DFT results

At the DFT (PBE) level, tetragonal In2Ag in I4/mmm, #139 shows a cell volume per atom of 24 A^3/atom. As measured, In2Ag (I4/mcm) has a volume of 22.17 Å³/atom (diffraction).
According to EAM (force field), trigonal AgCo6 in P-3m1, #164 has a lowest optical phonon frequency at Γ (imaginary shown as negative) of 27.00 cm^-1.
According to DFT (PBEsol), tetragonal NbScSr2O6 in P4/mmm, #123 has a calculated energy band gap of 0.8 eV.
According to PBE+D3(BJ), γ-gallium selenide (-3% biaxial strain in the (0001) plane) has a lattice constant a of 3.660 Å, a c-axis lattice parameter of 24.20 Å, a theoretical density of 5.277 g/cc, an average nearest-neighbor distance of 2.442 Å, a smallest first-neighbour distance of gallium of 2.438 Å and a longest Ga–neighbour distance in the first coordination sphere of 2.446 Å. Measurements on unstrained GaSe (3-layer polytype, R3m) find a = 3.755, c = 23.92 Å. Measurements on unstrained GaSe (phase not stated) find a density of 5 g/cm³.
According to DFT (PBEsol), rhombohedral MoHfCSi in R3m, #160 has a mean density of states in a window of roughly ±0.2 eV centred on E_F of 0.436 states/eV per atom and an average Fermi velocity of 3.672 10⁵ m/s.
At the r2SCAN meta-GGA level, rhombohedral Sc2PbB2Se7 in R32, #155 shows a cell volume per atom of 34 A^3/atom.
At the DFT (PBEsol) level, trigonal titanium dioxide in P3_221, #154 (+1.6% uniaxial strain along [1-100], other dimensions held) shows an electron band mass of 1.14 m₀. When unstrained TiO2 (anatase, I41/amd) is measured, the electron mass is 1 m_e (approximate).
At the EAM (force field) level, tetragonal Al4CuNi3 in P4/mmm, #123 shows a cell volume per atom of 13 A^3/atom.
According to DFT (PBE), trigonal FeCrAs2 in P-3m1, #164 has a formation energy per atom of -0.2 eV per atom.
According to Stillinger-Weber (force field), trigonal ordered Hg0.5Zn0.5Se in P3m1, #156 (-0.8% biaxial strain in the (0001) plane) has a strain energy of 1.128 meV/atom and a ⟨σ_∥⟩ (tension positive) of -0.903 GPa.
At the revPBE level, cubic vanadium disulfide in Pa-3, #205 (remark: doubtful) shows a mean density of states in a window of roughly ±0.4 eV centred on E_F of 0.927 states/eV per atom and a spin polarisation near the Fermi level of 47.64 %.
According to optB88-vdW, rhombohedral MoTeSe in R3m, #160 has a cell volume per atom of 24 A^3/atom.
At the rSCAN level, rhombohedral Al3ScO6 in R3, #146 (-1.5% biaxial strain in the (0001) plane, other dimensions held) shows a hole eff. mass (directional harmonic avg.) of 2.829 m₀.
According to MACE-MPA-0 (machine-learned potential), B2 RuTi in Pm-3m, #221 has a bulk modulus of 232 GPa.
At the DFT (PBE) level, trigonal AgAsSe2 in P3m1, #156 shows a formation energy per atom of -0.1 eV per atom. Experiment gives AgAsSe2 (phase not stated) a formation enthalpy of -54.4 kJ/mol (298 K, EMF).
At the DFT (PBEsol) level, tetragonal Mn2YSi2 in I4/mmm, #139 shows a mean density of states in a window of roughly ±0.2 eV centred on E_F of 0.517 states/eV per atom, a spin polarisation near the Fermi level of -6.62 % and a maximum site-projected spin moment of 1.787 μB. Experimentally, Mn2YSi2 (I4/mmm) has an ordered moment of 2.4 μB (for Mn).